{"compound": "Pd₄BiP", "space_group": "P2₁/m, #11", "method": "DFT-HSE06", "calculated band-gap energy (incl. SOC) [eV]": 0.00}
{"compound": "BaAu₂GaSn", "space_group": "P4/nmm, #129", "method": "DFT-r2SCAN", "Ga quadrupolar coupling magnitude [MHz]": 14.9, "highest zero-field quadrupole resonance frequency of the Ga nuclei [MHz]": 7.43, "EFG tensor eigenvalue V_zz for Sn [×10²¹ V/m²]": -15.5, "quadrupole asymmetry parameter for tin": 0.00}
{"compound": "AcAgS₂", "space_group": "P2₁/c, #14", "method": "DFT-r2SCAN", "Ag–S nearest-neighbor distance [Å]": 2.46, "Ac–S nearest-neighbor distance [Å]": 3.01}
{"compound": "Na₂Sc₂Bi₂O", "space_group": "I4/mmm, #139", "method": "DFT-r2SCAN", "reflectance at a wavelength of 450 nm [%]": 36, "reflectance at a wavelength of 550 nm [%]": 31, "reflectance at a wavelength of 633 nm [%]": 29, "reflectance at a wavelength of 650 nm [%]": 31}
{"compound": "Tl₂BaWF₈", "space_group": "P1̄, #2", "method": "DFT-HSE06", "calculated E_g (direct) [eV]": 2.23}
{"compound": "Sr₂ZnBiN", "space_group": "P2₁/m, #11", "method": "r2SCAN+SOC", "spin-orbit-induced spin splitting in the valence band [meV]": 0.00, "linear spin-splitting coefficient for holes [eV Å]": 0.00, "conduction-band spin splitting [meV]": 0.00, "conduction-band spin-splitting coefficient α [eV Å]": 0.00}
{"compound": "Mg₃Sn", "space_group": "P6₃/mmc, #194", "method": "DFT-r2SCAN", "B_0 [GPa]": 47}
{"compound": "SrAuScSe₃", "space_group": "Cmcm, #63", "method": "DFT-HSE06", "calculated bandgap [eV]": 1.72}
{"compound": "Mn₄SnH₂Si₄B₂O₁₈", "space_group": "P1̄, #2", "method": "DFT-HSE06", "largest unsigned sphere-projected magnetic moment among manganese sites [μB]": 4.25}
{"compound": "PrLuSe₃", "space_group": "Cmcm, #63", "method": "r2SCAN+rVV10", "volume per atom [A^3/atom]": 26.0, "lab value": "volume = 25.67 Å³/atom (193 K, diffraction)"}
{"compound": "Pb₂ZnPuO₈", "space_group": "C2/m, #12", "method": "DFT-r2SCAN", "heat of formation [eV per atom]": -1.58}
{"compound": "NiPdAu", "space_group": "Cmcm, #63", "method": "DFT-r2SCAN", "m(Ni) [μB]": 0.89, "m(Pd) [μB]": 0.17}